| formula | space group | system | method | remark | result | measured |
|---|---|---|---|---|---|---|
| Zr3C2S | P63/mmc | - | PBEsol | - | second-order elastic constant C33 349.2 GPa; second-order elastic constant C44 151.8 GPa; Poisson's ratio from the Hill-averaged bulk and shear moduli 0.220; longitudinal sound velocity vl (polycrystalline) 7.641 km/s; S-wave velocity of the polycrystalline material 4.581 km/s; Debye temperature ΘD from the average sound velocity 621.6 K | - |
| LaCoSi | I4_1md, No. 109 | on the lattice of LaPdSi | r2SCAN | - | electronic DOS in a window of about ±0.2 eV centered on the Fermi energy 1.024 states/eV per atom | - |
| NbMo5PtIr | Pmm2, No. 25 | - | PET-MAD-S 1.6 (machine-learned potential) | - | bulk modulus 198 GPa | - |
| ordered HgS0.25Te0.75 | Cm, No. 8 | - | r2SCAN | - | avg. distance from Te to its 4 NNs 2.831 Å | - |
| MgZnCd2Te4 | Pm, No. 6 | - | PET-OMAD-S (machine-learned potential) | - | volume 32.4 Å³ per atom | - |
| HfSnO4 | P2/c | - | DD-r²SCANH | - | calculated minimum vertical band gap 6.505 eV | - |
| Au2AlAsS4 | P1, No. 1 | - | r2SCAN | doubtful: it relaxed to a cell whose proportions differ from the given one's by over 8% | bulk modulus 20 GPa | - |
| Mg3YAu4 | P4/mmm, No. 123 | - | OFR2 | - | E_form -0.64 eV per atom | - |
| Al4Si4As3P | Cm, No. 8 | - | r2SCAN | - | volume 21.7 Å³ per atom | - |
| alpha-MoTe2 | - | - | GW (G₀W₀@PBEsol) | - | calculated minimum vertical band gap 1.275 eV | smallest direct gap = 1.03 eV (room-temperature photoluminescence) |
| Zn2Si | Fm-3m, No. 225 | -2% biaxial strain in the (001) plane | HSE12s | - | lowest zone-center optical phonon frequency (negative if imaginary) 133.9 cm⁻¹ | - |
| RbPtO6I | P312, No. 149 | - | GW (G₀W₀@PBEsol) | - | calculated minimum vertical band gap 4.011 eV | - |